DFT results

Within r²SCAN, HfNi₆Be₆ (C2/m) is found to have a cell volume per atom of 10.0 Å³/atom.

Li₂B₂O₃F₂ (P321) was studied in rev-vdW-DF2, where its cell volume per atom equals 11.1 Å³/atom.

Within r²SCAN, EuYb2P2 (P-3m1) is found to have a cell volume per atom of 26.7 Å³/atom.

TmMg3 (Fm-3m) was studied in r²SCAN, where its cell volume per atom equals 23.8 Å³/atom.

CsTiF5 (Pnma) was studied in r²SCAN, where its cell volume per atom equals 17.9 Å³/atom.

LiScO₂ (I4₁/amd) was studied in GGA-PBE, where its cell volume per atom equals 10.4 Å³/atom.

Within r2SCAN+rVV10, BaZrSe3 (Pnma) is found to have a cell volume per atom of 28.1 Å³/atom.

Within r²SCAN, NaFeS₂ (Pna2₁) is found to have a cell volume per atom of 23.0 Å³/atom. In experiments on NaFeS2 (I222), the volume is 22.84 Å³/atom (diffraction).

Within HSE, Ba3La2Sb2Se3 (R3m) is found to have a cell volume per atom of 36.1 Å³/atom.

Within r2SCAN+U, AgCrF₅ (Pmmm) is found to have a cell volume per atom of 13.9 Å³/atom.

Within GGA-PBE, Ni₄Rh₃Pt (P4̄m2) is found to have a cell volume per atom of 12.8 Å³/atom.

Within r2SCAN+rVV10, rock salt RbF is found to have a cell volume per atom of 21.8 Å³/atom. When RbF (Fm-3m) is measured, the volume is 22.43 Å³/atom (diffraction).

Within r²SCAN, TiRhP (F-43m) is found to have a cell volume per atom of 15.6 Å³/atom.

Within r2SCAN+D4, C2N3Cl3 (Cmc21) is found to have a cell volume per atom of 18.2 Å³/atom.

Within r2SCAN+rVV10, BeB2O4 (C2/c) is found to have a cell volume per atom of 9.1 Å³/atom.

Within r²SCAN, SrTiF₆ (R3̄m) is found to have a cell volume per atom of 12.9 Å³/atom.